Computed values

Experiment gives Ca5(PO4)3F (P63/m) a C33 of 185.7 GPa (ultrasonic), a C44 of 44.3 GPa (fluorapatite, 298 K) and a C66 of 49.5 GPa (fluorapatite, sonic velocity).
Q: What does r²SCAN+rVV10 give for apatite pentacalcium fluoride triphosphate?
A: The elastic constant C33 is 203 GPa, the elastic constant C44 is 35.7 GPa and the elastic constant C66 is 52.9 GPa.

Task: estimate the vdW-DF3-opt2 result for Na2Ti2As2O [I4/mmm, no. 139].
Answer: formation energy -1.32 eV per atom